DFT results

[PBEsol] monoclinic Si5 Ti1 W3 (space group Cm): density of states within about 0.2 eV of the Fermi level = 0.235 states/eV per atom
[PBE+D3(BJ)] MgSnO2 (space group Imma), at 4 GPa: longest distance from Mg to its first shell of neighbours = 1.993 Å, change in volume = -8.687 %
[PBE] Au: bulk modulus = 138 GPa [experimental value: bulk modulus 167 GPa (fcc, ultrasonic)]
[PET-MAD-S 1.6 (machine-learned potential)] HfZr4NbN6 (space group Cm), -1.5% biaxial strain in the (001) plane: energy relative to the unstrained cell = 8.324 meV/atom, mean in-plane stress, positive in tension = -7.662 GPa
[PBE] tetragonal ordered BaHf0.5Zr0.5O3 (space group P4/mmm): volume = 15 Å³/atom
[LDA] GeSi7 (space group R3), +1.12% shear strain between [1-100] and [0001]: calculated band gap = 0.0 eV
[PET-OMat-S+D3(BJ) (machine-learned potential)] tetragonal ordered Hf0.5Zr0.5Se2 (space group I-4m2): lowest optical phonon at the zone centre (negative if imaginary) = 37.23 cm⁻¹
[PBE] cubic F3 Y1 (space group Pm-3m): volume = 21 Å³/atom [experimental value: F3 Y1 (Pnma): volume 11.95 Å³/atom (diffraction)]
[GFN1-xTB (tight binding)] CSi9 (space group I-4m2) (remark: without LO-TO splitting): highest zone-center phonon = 485 cm-1
[LDA] tetragonal Ag1 In2 (space group I4/mmm), under 1.5 GPa: volume = 21 Å³/atom [experimental value: Ag1 In2 (I4/mcm) at ambient pressure: volume 22.17 Å³/atom (diffraction)]
[PBEsol] diamond-cubic Ge (space group Fd-3m): lattice constant a = 5.676 Å, density = 5.277 g/cm³, mean distance to the nearest neighbour = 2.458 Å [experimental value: a = 5.646 Å (diamond, 300 K), density 5.323 g/cm³ (diamond cubic, 293 K)]
[GW (G₀W₀@PBE)] tetragonal ordered Zr0.75Ti0.25O2 (space group I-42m), biaxial ε∥ = +2%, (110) plane: calculated band gap = 5.2 eV
[PBE0@PBE] monoclinic Be1 Te4 Zn3 (space group Cm), +3% strain along the [001] axis, no transverse cell relaxation: calculated band gap = 2.9 eV
[PBEsol] NaLaHfSnO6 (space group I-4), +1.6% uniaxial strain along [110]: volume = 13 Å³/atom
[PBEsol] cubic Ge1 Ru3 (space group Pm-3m) (remark: doubtful): magnetic moment = 0.1 μB/atom
[PET-OMat-S (machine-learned potential)] InAl2Sb3 (space group P3m1): volume = 32 Å³/atom